DFT results

Crystal & Symmetry & Case & Theory & Remark & Result & experiment \\
\hline
TiTa$_4$Co$_5$ & P4/mmm & - & GGA-PBEsol & - & bulk modulus 236 GPa & - \\
CsOsBr6 & R-3m & at 4 GPa & vdW-DF2 & - & largest spin moment on one atom 1.855 μB & - \\
PbSn2ZnTe4 & P4mm & - & GGA-PBEsol & - & density of states within about 0.2 eV of the Fermi level 0.233 states/eV per atom & - \\
ZrMo$_2$Se$_4$Te$_2$ & P3m1 & - & r2SCAN+rVV10 & - & volume 24 Å³/atom & - \\
Ge4TeF6 & R3 & - & r2SCAN+rVV10 & - & volume 19 Å³/atom & - \\
ordered Ta$_{1.5}$Nb$_{1.5}$W$_2$Mo$_2$ & Cmmm & - & GGA-PBEsol & - & formation energy -0.1 eV/atom & - \\
ZrW$_2$NbC$_4$ & C2/m & biaxially strained by +0.8% in the (001) plane & r2SCAN meta-GGA & - & lattice constant a 10.52 Å; lattice constant b 3.174 Å; lattice constant c 5.501 Å; density 11.00 g/cm³; mean distance to the nearest neighbour 2.184 Å; shortest distance from Nb to its first shell of neighbours 2.231 Å & - \\
cinnabar-type HgSe & P3221 & - & r2SCAN+rVV10 & - & onset of strong absorption (10 per μm) 2.223 eV; reflectance at 589 nm 37.95 %; refractive index at 589 nm 4.195; extinction coefficient at 589 nm 0.234; refractive index at 193 nm 1.079; extinction coefficient at 193 nm 1.711 & HgSe (F-43m): refractive index 3.46 (at 589 nm) \\
ordered TaZrS$_3$Te$_{0.5}$Se$_{0.5}$ & Cm & fixed Ta$_2$Pt$_2$S$_6$TeSe cell & GGA-PBEsol & - & density of states within about 0.4 eV of the Fermi level 0.386 states/eV per atom & - \\
Cs$_3$SO$_4$F & P$\bar{4}$3m & - & r2SCAN meta-GGA & - & electron effective mass 0.47 m_e & - \\
SbGaSe2Te & R3m & at 4 GPa & r2SCAN+D3(BJ) & - & lattice constant a 3.872 Å; lattice constant c 55.01 Å; density 6.655 g/cm³; mean distance to the nearest neighbour 2.731 Å; shortest distance from Te to its first shell of neighbours 2.644 Å; longest distance from Te to its first shell of neighbours 2.891 Å & - \\
KLaHf$_2$O$_6$ & Fm$\bar{3}$m & - & MACE-MPA-0 (machine-learned potential) & - & volume 14 Å³/atom & - \\
In$_2$BP$_2$As & I$\bar{4}$m2 & - & PET-OMat-S (machine-learned potential) & - & formation energy 0.1 eV/atom & - \\
K$_2$CaPbI$_6$ & Fm$\bar{3}$m & - & GGA-PBEsol & - & formation energy -1.3 eV/atom & - \\
TaWN$_2$ & P$\bar{6}$m2 & biaxially strained by -2.4% in the (0001) plane & DFT-LDA & - & volume 10 Å³/atom & - \\
bismuth oxyselenide & I4/mmm & under uniaxial strain of -2.4% in the [100] direction & HSE06 hybrid DFT & - & theoretical band gap 1.1 eV & - \\
YCuTe$_2$ & C2/m & - & HSE06 hybrid DFT & - & bulk modulus 40 GPa & - \\
SrNiPdSi & P-3m1 & - & GGA-PBEsol & - & density of states within about 0.2 eV of the Fermi level 0.556 states/eV per atom; energy relative to the R3m structure -1.41 meV/atom & - \\
Pd$_3$Co$_2$ & Cmmm & - & GGA-PBEsol & - & theoretical band gap 0.0 eV & - \\
Cu2Al5 & I4/mmm & -1.5% biaxial strain in the (100) plane & SevenNet-0 (machine-learned potential) & - & volume 15 Å³/atom & - \\
C10H6O6 & C2/c & at 1.5 GPa & rVV10 & - & volume 9 Å³/atom & C10H6O6 (C2/c) at ambient pressure: volume 10.47 Å³/atom (296 K, diffraction) \\
Pb$_4$AtI$_7$ & Cm & - & HSE06 hybrid DFT & - & theoretical smallest direct gap 2.832 eV & - \\
As2S2Se & R-3m & +0.75% biaxial strain in the (0001) plane & HSE06+D3 & - & theoretical band gap 1.2 eV & unstrained As2S2Se (amorphous): optical gap 1.79 eV (298 K, photon energy where absorption coefficient is about 8 cm-1, optical transmission) \\
AgCu4Sn & F-43m & - & GGA-PBEsol & without LO-TO splitting & highest zone-center phonon 319 cm-1 & - \\
alpha-TiAu & - & biaxially strained by +2% in the (001) plane & BEEF-vdW & - & volume 18 Å³/atom & unstrained TiAu (Pm-3m): volume 17.23 Å³/atom (diffraction) \\
MgSc$_2$SnO$_6$ & P$\bar{3}$m1 & - & rev-vdW-DF2 & - & onset of strong absorption (10 per μm) 3.344 eV; reflectance at 589 nm 14.75 %; refractive index at 589 nm 2.241; extinction coefficient at 589 nm 0.101; refractive index at 193 nm 2.359; extinction coefficient at 193 nm 0.852 & - \\
CdCl2 & - & sheet & GGA-PBEsol & - & theoretical band gap 4.0 eV & - \\
Pb$_2$SnS$_3$ & Pmmn & - & DFT-LDA & - & volume 24 Å³/atom & - \\
Mg$_4$Rh$_2$CoAu & R$\bar{3}$m & - & GGA-PBEsol & - & formation energy -0.3 eV/atom & - \\
Lu$_2$Si$_2$Se$_7$ & C2/m & - & B3PW91 & - & theoretical band gap 1.7 eV & - \\
anatase-type zirconium oxide & I4$_1$/amd & - & rigid-ion Morse (force field) & - & volume 14 Å³/atom & ZrO2 (P21/c): volume 11.88 Å³/atom (diffraction) \\
ordered In$_{0.5}$Ga$_{0.5}$P$_{0.25}$As$_{0.75}$ & F$\bar{4}$3m & - & PET-MAD-S 1.6 (machine-learned potential) & - & volume 25 Å³/atom & - \\